crystal; space group; system; lab value; method; result
ZnSbTe; Pmn21; -; -; PBEsol; atomic volume 25.6 Å3/atom
intermetallic MgYIr4; F-43m, no. 216; -; -; HSE12s; density of states N(E) averaged over approximately EF ± 0.2 eV 0.700 states/eV per atom
AlBSb2; P-4m2, no. 115; -; -; r2SCAN0; calculated band gap 1.49 eV
Ba4Y3LuO10; Cm; -3% biaxial strain in the (010) plane, other dimensions held; -; PBEsol; static dielectric constant κ 15.0
delafossite cuprous aluminate; R-3m, no. 166; (10-10)-plane biaxial strain: +0.5%; "unstrained CuAlO2 (delafossite, R-3m): a = 2.852, c = 16.83 Å (powder X-ray diffraction); unstrained CuAlO2 (rhombohedral, R-3m): density = 5.104 g/cm³ (X-ray)"; r2SCAN; "unit-cell edge length a 2.841 angstrom; lattice constant c 17.06 angstrom; density 5.100 g/cm³; average nearest-neighbor distance ⟨dNN⟩ 1.882 angstrom; smallest first-neighbour distance of oxygen 1.876 angstrom; maximum distance from O to its first-shell neighbors 1.910 angstrom"
CrB-type YGe; Cmcm, no. 63; -; -; SevenNet-0 (machine-learned potential); softest optical mode frequency at q = 0 (negative if unstable) 72.62 cm-1
intermetallic LaAg4Zn2; I4/mmm, no. 139; -; -; HSE06; atomic volume 19.6 Å3/atom
Ta3Nb3As3Sb2P; C2, no. 5; (001)-plane biaxial strain: -0.75%; -; r2SCAN+SOC; atomic volume 18.2 Å3/atom
VS; Pnma; +0.5% biaxial strain in the (001) plane; unstrained VS (Pnma): volume = 14.11 Å³/atom (diffraction); CHGNet 0.3.0 (machine-learned potential); atomic volume 13.6 Å3/atom
KYLuF7 (potassium yttrium lutetium fluoride); Amm2, no. 38; -; -; SevenNet-0 (machine-learned potential); highest phonon frequency at q = 0 for the cell used in the calculation 512.2 cm-1
alpha-quartz silicon dioxide; -; +4.5% [1-100]/[0001] shear strain; -; r2SCAN+D3(BJ); "energy difference ΔE with respect to the unstrained lattice 4.957 meV per atom; shearing stress (τ) 2.876 GPa"
Sn2HfSiO6; R3, no. 146; -3% biaxial strain in (0001), no Poisson relaxation; -; r2SCAN+rVV10; softest optical mode frequency at q = 0 (negative if unstable) 117.6 cm-1